Simulation summary

antimonselite (antimony selenide) by HSE06 (remark: without LO-TO splitting) -> maximum zone-center phonon frequency (no LO-TO splitting) 243 cm-1 [experiment: highest zone-centre phonon = 213 cm⁻¹ (at 300 K, by Raman spectroscopy, on a single crystal)]
LaPdBi (F-43m) by PBE+D3 -> orientation-averaged shear modulus G 35.5 GPa, Young's modulus (isotropic average) 92.5 GPa, orientation-averaged Poisson's ratio 0.302, C11 138 GPa, C12 48.1 GPa, C13 48.1 GPa [experiment: Young's modulus = 83 GPa (half-Heusler, polycrystal, spark plasma sintered, PEM)]
Ruddlesden-Popper Sr2TiO4 (I4/mmm), on the r2SCAN+D4 structure by r2SCAN (remark: of the electrons alone, at long wavelengths) -> real part of the refractive index 2.13, refractive index anisotropy (Δn) 0.0522
orthorhombic perovskite scandium aluminate by r2SCANh -> theoretical minimum vertical gap between the valence and conduction bands 6.39 eV
FeSi-type PdGa by PET-OMat (a learned potential that was trained on PBE), at its own relaxed structure and not DFT's -> formation enthalpy -0.66 eV atom⁻¹ [experiment: formation enthalpy = -143.2 kJ/mol (powder, direct synthesis calorimetry)]
EuF2 (Fm-3m) by rev-vdW-DF2 -> orientation-averaged shear modulus G 30.4 GPa, Young's modulus (isotropic average) 79.9 GPa, orientation-averaged Poisson's ratio 0.315, C11 115 GPa, C12 50.4 GPa, C13 50.4 GPa [experiment: shear modulus = 30.79 GPa (fluorite, single crystal, 300 K, Hill average of single-crystal constants, ultrasonic pulse), Poisson's ratio = 0.294 (fluorite, 300 K, Hill average, ultrasonic pulse), C11 = 121.6 GPa (fluorite, single crystal, 77 K, ultrasonic), C12 = 43.4 GPa (fluorite, single crystal, 300 K, ultrasonic)]
millerite (nickel(II) sulfide) (R3m) by vdW-DF2 -> cell volume per atom 15.5 Å^3/atom [experiment: volume = 14.02 Å³/atom (diffraction)]
CoCO3 (R-3c) by rVV10 -> bulk modulus B 127 GPa [experiment: bulk modulus = 125 GPa (calcite structure, powder, 300 K, high-pressure energy-dispersive XRD)]
manganese metasilicate (MnSiO3) (P21/c) by PBE0 -> theoretical band-gap energy 4.96 eV
monoclinic hafnium oxide (P21/c) by LDA -> formation enthalpy -3.87 eV atom⁻¹ [experiment: formation enthalpy = -1144.7 kJ/mol, or -3.9547 eV/atom (monoclinic, 298 K)]
Bi3(TeO6)(BO3) (P63) by PBEsol -> cell volume per atom 13.9 Å^3/atom [experiment: volume = 13.97 Å³/atom (293 K, diffraction)]
InBr3 (C2/m) by HSEsol -> theoretical band-gap energy 3.90 eV
orthorhombic iodine by LDA -> high-frequency relative permittivity 20.2
KAg2PS4 (I-42m) by revPBE -> unit-cell parameter a 6.680 Å, c 8.834 Å [experiment: a = 6.647, c = 8.169 Å (diffraction)]
claudetite I (arsenic trioxide) by r2SCANh -> theoretical minimum vertical gap between the valence and conduction bands 5.32 eV [experiment: band gap = 4.0 eV (monoclinic)]
GdFeO3-type barium zirconium sulfide by r2SCAN+D4 -> unit-cell parameter a 7.110 Å, cell parameter along the b axis 10.001 Å, c 7.019 Å [experiment: a = 7.076, b = 9.991, c = 7.027 Å (single crystal, 296 K, single-crystal X-ray diffraction, on the paper's own axes)]
KInS2 (C2/c), r2SCAN+rVV10 optimized structure by HISS -> theoretical minimum vertical gap between the valence and conduction bands 3.75 eV
CsCl-type ScAl by HSE06+D3 -> cell volume per atom 18.0 Å^3/atom
AlB2-type TiB2 (P6/mmm) by optB88-vdW -> unit-cell parameter a 3.028 Å, c 3.239 Å [experiment: a = 3.025, c = 3.226 Å (X-ray powder diffraction)]
Bi2Ge3O9 (P63/m) by r2SCAN -> cell volume per atom 15.1 Å^3/atom [experiment: volume = 14.86 Å³/atom (diffraction)]
Na2Ta4O11 (R-3c), geometry optimized with r2SCAN by r2SCANh -> theoretical band-gap energy 4.83 eV [experiment: band gap = 4.3 eV (powder)]
C15 ZrFe2 by r2SCAN0 -> net magnetic moment μ 1.35 μ_B/atom [experiment: saturation moment per atom = 1.07 μB (C15)]
LBO (lithium triborate) by r2SCAN+rVV10 -> formation enthalpy -2.62 eV atom⁻¹ [experiment: formation enthalpy = -1113.7 kcal/mol for Li2B6O10 (polycrystal, 298 K, solution calorimetry)]
Ag7AsS6 (P213) by B3LYP -> theoretical band-gap energy 1.83 eV
LaFe4Sb12 (Im-3) by BLYP -> speed of sound for longitudinal waves 4.27 km/s, transverse speed of sound 2.57 km/s, ΘD 290 K [experiment: longitudinal speed of sound = 4.6 km/s (skutterudite, 298 K, 99% dense), transverse speed of sound = 2.71 km/s (skutterudite, 298 K, 99% dense), Debye temperature = 315 K (skutterudite, 298 K, from elastic constants, 99% dense)]
defect chalcopyrite zinc thiogallate, geometry optimized with r2SCAN by r2SCANh -> theoretical minimum vertical gap between the valence and conduction bands 3.57 eV
ErFeO3 (Pnma) by HSEsol -> unit-cell parameter a 5.521 Å, cell parameter along the b axis 7.502 Å, c 5.180 Å [experiment: a = 5.582, b = 7.591, c = 5.263 Å (diffraction, on the paper's own axes)]
Ce6Si4S17 (P-1) by r2SCAN -> cell volume per atom 23.8 Å^3/atom [experiment: volume = 23.41 Å³/atom (diffraction)]
Sr2SnSe5 (P21212), r2SCAN+rVV10 optimized structure by HSE06 -> theoretical minimum vertical gap between the valence and conduction bands 1.80 eV
yttrium hexaboride (YB6) (Pm-3m) by MS2 -> orientation-averaged shear modulus G 83.7 GPa, Young's modulus (isotropic average) 218 GPa, orientation-averaged Poisson's ratio 0.300, C11 488 GPa, C12 27.8 GPa, C13 27.8 GPa [experiment: Young's modulus = 383 GPa]
Eu2O2(SO4) (C2/c) by optB86b-vdW -> net magnetic moment μ 1.33 μ_B/atom
Rb2ZrF6 (P-3m1) by PBE (remark: the highest polar mode's) -> Γ-point TO mode frequency 474 cm-1